WIrO6 (space group P4/mmm); DFT (r2SCAN); unit-cell parameter a 5.353 Å; unit-cell parameter c 3.776 Å; density 7.244 g/cm^3; mean nearest-neighbour (NN) spacing 1.888 Å; shortest center-to-vertex distance in the W coordination polyhedron 1.888 Å; longest center-to-vertex distance in the W coordination polyhedron 1.888 Å
MoAl (space group Cmmm), +4.5% [100] uniaxial strain; DFT (r2SCAN); unit-cell parameter a 3.427 Å; cell parameter along the b axis 4.255 Å; unit-cell parameter c 4.194 Å; density 6.675 g/cm^3; mean nearest-neighbour (NN) spacing 2.708 Å; shortest center-to-vertex distance in the Al coordination polyhedron 2.708 Å
CdZrNi2In (space group Cmmm); DFT-PBEsol; unit-cell parameter a 9.520 Å; cell parameter along the b axis 9.849 Å; unit-cell parameter c 3.543 Å; density 8.716 g/cm^3; mean nearest-neighbour (NN) spacing 2.572 Å; shortest center-to-vertex distance in the Cd coordination polyhedron 2.699 Å
Hg2AsF (space group R3m), at 10 GPa; DFT-PBEsol; unit-cell parameter a 4.623 Å; unit-cell parameter c 10.54 Å; density 12.64 g/cm^3; mean nearest-neighbour (NN) spacing 2.590 Å; average distance from the Hg site to its first coordination shell 2.835 Å
Li12Mn4SO11 (space group Amm2), biaxially strained by +3% in the (010) plane; DFT-PBEsol (remark: not the ground state); unit-cell parameter a 3.668 Å; cell parameter along the b axis 12.61 Å; unit-cell parameter c 13.28 Å; density 2.765 g/cm^3; mean nearest-neighbour (NN) spacing 1.904 Å; shortest center-to-vertex distance in the S coordination polyhedron 2.230 Å
ordered Cd0.25Zn0.75 (space group Pmm2); DFT-PBE; unit-cell parameter a 2.992 Å; cell parameter along the b axis 4.342 Å; unit-cell parameter c 5.312 Å; density 7.424 g/cm^3; mean nearest-neighbour (NN) spacing 2.755 Å; shortest center-to-vertex distance in the Zn coordination polyhedron 2.721 Å
LiMnVF6 (space group P42nm), biaxially strained by -0.75% in the (110) plane; DFT (r2SCAN); unit-cell parameter a 4.688 Å; unit-cell parameter c 9.295 Å; density 3.687 g/cm^3; mean nearest-neighbour (NN) spacing 1.966 Å; shortest center-to-vertex distance in the Li coordination polyhedron 1.986 Å; longest center-to-vertex distance in the Li coordination polyhedron 2.070 Å; vs experiment: unstrained LiMnVF6 (P42nm): a = 4.735, c = 9.41 Å (293 K, diffraction); unstrained LiMnVF6 (trigonal, LiMnGaF6 type, P321): density 3.705 g/cm³ (X-ray density)
SrZn2P2 (space group P-3m1); DFT-PBEsol; unit-cell parameter a 4.043 Å; unit-cell parameter c 7.013 Å; density 4.689 g/cm^3; mean nearest-neighbour (NN) spacing 2.548 Å; vs experiment: a = 4.1 Å (powder, Guinier X-ray diffraction)
B2 NiTi (space group Pm-3m); DFT-PBEsol; unit-cell parameter a 2.970 Å; density 6.758 g/cm^3; mean nearest-neighbour (NN) spacing 2.572 Å; vs experiment: a = 3.01 Å (CsCl type), density 6.45 g/cm³ (high-temperature phase, Nitinol, near-equiatomic)
NbW2CN2 (space group P-6m2); DFT-PBEsol; unit-cell parameter a 2.898 Å; unit-cell parameter c 8.514 Å; density 13.42 g/cm^3; mean nearest-neighbour (NN) spacing 2.186 Å; shortest center-to-vertex distance in the W coordination polyhedron 2.178 Å; longest center-to-vertex distance in the W coordination polyhedron 2.182 Å
ScGaO3 (space group P63/mmc); DFT-PBE; unit-cell parameter a 3.324 Å; unit-cell parameter c 11.89 Å; density 4.746 g/cm^3; mean nearest-neighbour (NN) spacing 1.992 Å
ScTaO4 (space group Cmmm), -1% biaxial strain in the (100) plane; DFT-PBEsol; unit-cell parameter a 6.684 Å; cell parameter along the b axis 6.783 Å; unit-cell parameter c 3.081 Å; density 6.892 g/cm^3; mean nearest-neighbour (NN) spacing 1.992 Å; shortest center-to-vertex distance in the Ta coordination polyhedron 1.959 Å
1T-tin diselenide (space group P-3m1), biaxially strained by -1.5% in the (0001) plane; PBE+D3(BJ); unit-cell parameter a 3.784 Å; unit-cell parameter c 6.105 Å; density 6.069 g/cm^3; mean nearest-neighbour (NN) spacing 2.716 Å; shortest center-to-vertex distance in the Se coordination polyhedron 2.716 Å; longest center-to-vertex distance in the Se coordination polyhedron 2.716 Å; vs experiment: unstrained SnSe2 (P-3m1): a = 3.811, c = 6.137 Å (powder X-ray diffraction); unstrained SnSe2 (trigonal, P-3m1): density 6.01 g/cm³
Hf2Au (space group I4/mmm), biaxially strained by +0.75% in the (001) plane; DFT-PBEsol; unit-cell parameter a 3.233 Å; unit-cell parameter c 11.44 Å; density 15.38 g/cm^3; mean nearest-neighbour (NN) spacing 2.942 Å; shortest center-to-vertex distance in the Au coordination polyhedron 2.942 Å; longest center-to-vertex distance in the Au coordination polyhedron 3.233 Å; vs experiment: unstrained Hf2Au (I4/mmm): a = 3.231, c = 11.606 Å (diffraction)
PbBi2ZrO6 (space group R32), at 6 GPa; DFT (r2SCAN); unit-cell parameter a 6.113 Å; unit-cell parameter c 14.37 Å; density 8.705 g/cm^3; mean nearest-neighbour (NN) spacing 2.137 Å; average distance from the Zr site to its 3 nearest neighbors 1.940 Å
NdAgNi6O8 (space group R-3); PBE+U; unit-cell parameter a 8.178 Å; unit-cell parameter c 9.812 Å